First-principles data

Crystal & Space group & System & experimental value & Method & Remark & Result \\
\hline
FeCo2Ni & P4/mmm & +2% uniaxial strain along [100], other dimensions held & - & MEAM (force field) & - & energy difference ΔE with respect to the unstrained lattice 4.040 meV/atom; uniaxial stress σ (positive in tension) 5.665 GPa \\
vacancy-ordered double perovskite rubidium hexachloroplatinate & - & - & volume 26.82 Å³/atom (diffraction) & DFT-PBE & - & volume 29.8 Å³ per atom \\
sodium bifluoride & #166 & - & highest zone-centre phonon 1500 cm⁻¹ (A2u, HF2 asymmetric stretch, broad band, vibrational and neutron spectroscopy) & DFT-PBE & without LO-TO splitting & highest-frequency Γ mode without LO–TO splitting 1475 1/cm \\
MnMgS2 & #12 & - & - & DFT (LDA) & - & net spin moment 0.00 Bohr magnetons per atom \\
BAlP2 & #156 & - & - & DFT-PBEsol & doubtful & low-frequency dielectric constant 11.2 \\
MoWNb2S8 & #25 & - & - & GFN1-xTB (tight binding) & doubtful: it relaxed to a cell whose proportions differ from the given one's by over 8% & calculated band gap E_g 0.00 eV \\
Pt8Ni3Co & #221 & - & - & SevenNet-0 (machine-learned potential) & - & lowest ω_opt(Γ) (< 0 if imaginary) -41.39 1/cm \\
Ti2WHfSi4 & #6 & - & - & revTPSS & - & N(E) within ~0.2 eV of E_F 0.543 states/eV per atom \\
In2Au & #164 & - & In2Au (Fm-3m): density 10.3 g/cm³ & DFT-PBEsol & - & ρ 10.55 g/cm^3; average nearest-neighbor distance ⟨d_NN⟩ 2.814 Å; lattice parameter along the a axis 3.502 Å; unit-cell parameter c 6.321 Å; mean distance d_avg of the 6 nearest atoms from the Au site 2.814 Å \\
Cd8S2Se3Te3 & #25 & - & - & SevenNet-l3i5 (machine-learned potential) & - & volume 27.0 Å³ per atom \\
ScGe2SbTe5 & #156 & ε_biax = +1% in the (0001) plane & - & hybrid DFT (HSE06) & - & calculated E_g^dir 0.631 eV \\
hafnium diboride & #191 & using the TiB2 cell parameters & unstrained HfB2 (AlB2 type, P6/mmm): Poisson's ratio 0.12; unstrained HfB2 (P6/mmm): Debye temperature 499 K (calorimetric, low-temperature heat capacity) & DFT-PBE & - & second-order elastic constant C33 744.1 GPa; second-order elastic constant C44 418.2 GPa; polycrystalline Poisson's ratio ν (Hill average) 0.184; isotropic aggregate V_P 8.378 km s⁻¹; transverse wave speed c_T in a polycrystalline solid 5.213 km s⁻¹; Debye temperature from elastic constants 836.1 K \\
PbTaS2 & #194 & - & - & PBE+SOC & doubtful: it includes the strain energy of another functional's geometry & formation energy from the elements -0.82 eV per atom \\
Al4P3As & #121 & ε_biax = -0.5% in the (001) plane & - & DFT-PBEsol & - & lattice parameter along the a axis 5.495 Å; unit-cell parameter c 11.10 Å; ρ 2.733 g/cm^3; average nearest-neighbor distance ⟨d_NN⟩ 2.376 Å; smallest first-neighbour distance of phosphorus 2.364 Å; maximum first-shell P–neighbour separation r_max 2.374 Å \\
Zn3Mg3S5Se & #156 & - & - & DFT-PBEsol & doubtful: the gap is so narrow that the bands may be inverted & average electron effective mass 0.27 mₑ \\
chalcopyrite zinc germanium arsenide & - & +0.5% uniaxial deformation along [001] & unstrained ZnGeAs2 (I-42d): volume 22.40 Å³/atom (diffraction) & PBE+D3(BJ) & - & volume 22.6 Å³ per atom \\